Computed values

According to PET-MAD, by classical dynamics, α-sodium hexafluoroaluminate (element: Na, temperature: 800, vacancies: 2) has a log₁₀ of the sodium self-diffusion coefficient (or its upper limit) from molecular dynamics with a universal machine-learning potential at 800 K with 2% of Na sites vacant of -6.34 cm²/s, a log₁₀ σ_Na (ionic, 800 K, 2% of Na sites vacant, universal-potential MD, value or upper limit) of -1.33 S/cm and an Arrhenius activation energy of sodium diffusivity with 2% of sodium sites unoccupied from MD simulations using a foundation potential of 0.32 eV.
At the PBEsol+DMFT at 600 K, paramagnetic level, lithium palladium bromide (Li6PdBr8) (#225) (double counting: following, kelvin: 600) shows a largest screened local moment along one axis from paramagnetic DMFT of 1.3 μB and a largest equal-time local moment ⟨m_z²⟩^(1/2) from dynamical mean-field theory (DMFT) of 1.47 μB.
At the r2SCAN+rVV10 level, HoOI (#129) shows a modulus of rigidity (G) of 27 GPa and a Young's modulus of 65 GPa.
According to PBE, zirconium vanadium nitride (ZrV4N5) (#166) has a cell volume per atom of 9.4 Å^3/atom.
At the r²SCAN level, erbium sulfide (ErS2) (#129) shows a cell volume per atom of 19.2 Å^3/atom.
At the r2SCAN+rVV10 level, BeCN2 (R-3m) shows a magnetization M of 0.00 Bohr magnetons per atom.
At the HSE06 level, MnFeO4 (Imma) shows a cell volume per atom of 10.6 Å^3/atom.
At the r2SCAN+rVV10 level, ZnTaO3F (#7) shows a cell volume per atom of 11.3 Å^3/atom.
According to r2SCAN+rVV10, Zn2I3Br (C2) has a ρ of 4.75 g/cm³, a signed distance to the hull of all other phases (positive above) of 7 meV atom⁻¹ and an energy of cohesion of 2.29 eV/atom.
According to HSE06, sodium strontium tungsten oxide (Na2Sr2W3O12) (#155) has a cell volume per atom of 21.1 Å^3/atom.
At the r²SCAN level, MgTi2CrPt4 (I4/mmm) shows a largest atom-resolved magnetic moment of 3.12 μB, a saturation magnetic polarisation J_s of 0.21 T, an absolute DOS spin polarization at E_F of 57 % and an E(lowest non-FM order) − E(FM) of 94 meV per magnetic atom.
At the r²SCAN level, double perovskite LiLa2OsO6 shows a magnetization M of 0.00 Bohr magnetons per atom.
At the optB86b-vdW level, LiOH (P3112) shows a ρ of 1.81 g/cm³ and a signed distance to the hull of all other phases (positive above) of 82 meV atom⁻¹. Measurements on LiOH (P4/nmm) find a density of 1430 kg/m³.
At the PBE level, potassium manganese fluoride (K4Mn3F12) (#65) shows a magnetization M of 0.00 Bohr magnetons per atom.
At the r2SCAN+D4 level, AsSeI (#14) shows a calculated E_gap of 1.65 eV.
At the r2SCAN+rVV10 level, the Rb-Ca-Mg-Bi compound Rb2CaMgBi2 (#49) shows a cell volume per atom of 38.6 Å^3/atom.
According to r²SCAN, KPbSb (P63mc) has an E_f of -0.44 eV/atom.
At the r²SCAN level, SrGdCrO4 (C2/m) shows a calculated E_gap of 2.54 eV.
At the PBE level, manganese cobalt nickel phosphide (Mn3Co2NiP3) (#38) shows a largest atom-resolved magnetic moment of 2.63 μB, a saturation magnetic polarisation J_s of 0.96 T, an absolute DOS spin polarization at E_F of 65 % and an E(lowest non-FM order) − E(FM) of 81 meV per magnetic atom.
According to r²SCAN, neptunium manganese germanide (NpMn2Ge2) (#139) has a largest atom-resolved magnetic moment of 3.83 μB, a saturation magnetic polarisation J_s of 0.00 T, an absolute DOS spin polarization at E_F of 0.0 % and an E(lowest non-FM order) − E(FM) of -102 meV per magnetic atom.
According to r²SCAN, the Lu-Sc-Ni compound LuScNi2 (#225) has an E_f of -0.43 eV/atom.
According to HSE06, manganese iron selenide (Mn3Fe2Se6) (#164) has a calculated smallest direct band-gap energy E_g,dir of 1.14 eV.
At the r2SCAN+rVV10 level, GeCl (#164) shows an E_f of -0.67 eV/atom.
According to PBE, ScMnGe (P-62m) has a ρ of 5.81 g/cm³, an energy of cohesion of 4.47 eV/atom and a density of states at the Fermi level of 0.54 per eV per atom.
According to HSE06, LiBF4 (lithium tetrafluoroborate) (#63) has a cell volume per atom of 10.7 Å^3/atom. Measurements on LiBF4 (P3121) find a volume of 12.67 Å³/atom (200 K, diffraction).
At the r2SCAN+rVV10 level, barium manganese bismuth fluoride (BaMnBiF) (#129) shows an E_f of -1.98 eV/atom.
At the PBE level, the La-Ni-Al compound LaNiAl4 (#63) shows a magnetization M of 0.00 Bohr magnetons per atom.
At the HSE06 level, demicheleite-(Cl) (bismuth sulfochloride) (#62) shows a calculated E_gap of 2.57 eV. In experiments on it, the band gap is 1.89 eV (SbSI type).
According to r²SCAN, AgSiF6 (#4) has a largest atom-resolved magnetic moment of 0.50 μB, a saturation magnetic polarisation J_s of 0.00 T and an E(lowest non-FM order) − E(FM) of -28 meV per magnetic atom.
At the r2SCAN+U level, zinc manganese oxide (ZnMn6O7) (#166) shows a cell volume per atom of 10.8 Å^3/atom.
At the HSE06 level, PbSO4 (Cmcm) shows a calculated E_gap of 5.76 eV.
According to r2SCAN+rVV10, the Fe-Co-Ir compound Fe2CoIr (#225) has an E_f of -0.17 eV/atom.